Compound, Symmetry, Theory, Remark, Bulk modulus divided by modulus of rigidity, Longitudinal sound velocity [km s⁻¹], v_t [km s⁻¹], Average speed of sound [km s⁻¹], T_Debye [K], Minimal lattice thermal conductivity (k_min) [W m-1 K-1], observed
C3 Hf2 W2, C2/m, r²SCAN, "metallic, and in good metals electrons carry most of the heat", 1.99, 5.15, 2.83, 3.15, 401, 1.1, -
Ag2 Al1 Mg1 Zn1, P3m1, r²SCAN, "metallic, and in good metals electrons carry most of the heat", 2.39, 4.53, 2.34, 2.62, 297, 0.74, -
Mo1 Se16 W7, P-6m2, r²SCAN+rVV10, -, 1.38, 3.39, 2.06, 2.28, 247, 0.55, -
Cr1 Se8 Ti4, C2/m, r²SCAN, "metallic, and in good metals electrons carry most of the heat", 1.37, 4.31, 2.62, 2.90, 313, 0.70, -
Bi1 In1, Immm, r²SCAN+rVV10, "metallic, and in good metals electrons carry most of the heat", 2.26, 2.98, 1.57, 1.76, 170, 0.36, "Bi1 In1 (P4/nmm): Debye temperature = 139.8 K (calorimetric, low-temperature specific heat)"
Ti4CrCo3, P4/mmm, r²SCAN, "metallic, and in good metals electrons carry most of the heat", 1.71, 6.47, 3.71, 4.12, 514, 1.4, -
Hf1 Sc1 Zn6, Amm2, r²SCAN, "metallic, and in good metals electrons carry most of the heat", 2.39, 4.43, 2.30, 2.57, 305, 0.79, -
chi-phase Mo5Re24, -, r²SCAN, "metallic, and in good metals electrons carry most of the heat", 3.77, 5.10, 2.26, 2.55, 307, 0.87, -
Bi2GeSe4, R3m, r²SCAN+rVV10, -, 1.60, 3.02, 1.76, 1.96, 193, 0.40, -
Fe1 Ge2 Ni9, P4/mmm, r²SCAN, "metallic, and in good metals electrons carry most of the heat", 2.10, 6.14, 3.31, 3.69, 495, 1.4, -
Mg3 Mo1 N4, Pmn21, r²SCAN, -, 2.16, 7.54, 4.03, 4.51, 574, 1.6, -
ScW4Mo5, P4/mmm, r²SCAN, "metallic, and in good metals electrons carry most of the heat", 2.10, 5.41, 2.92, 3.26, 383, 0.98, -
double perovskite Sr2YBiO6, -, r²SCAN, -, 1.90, 5.90, 3.28, 3.65, 443, 1.1, -
As1 C1 Ti1 V1, P-3m1, r²SCAN, "metallic, and in good metals electrons carry most of the heat", 1.49, 7.81, 4.65, 5.14, 661, 1.8, -
Ca2 Ge4 Ni1 Pd3, P-4m2, r²SCAN, "metallic, and in good metals electrons carry most of the heat", 3.65, 4.48, 2.01, 2.26, 256, 0.68, -
As1 Ba8 Pt3, R-3m, r²SCAN+rVV10, "metallic, and in good metals electrons carry most of the heat", 2.60, 2.12, 1.07, 1.20, 99, 0.18, -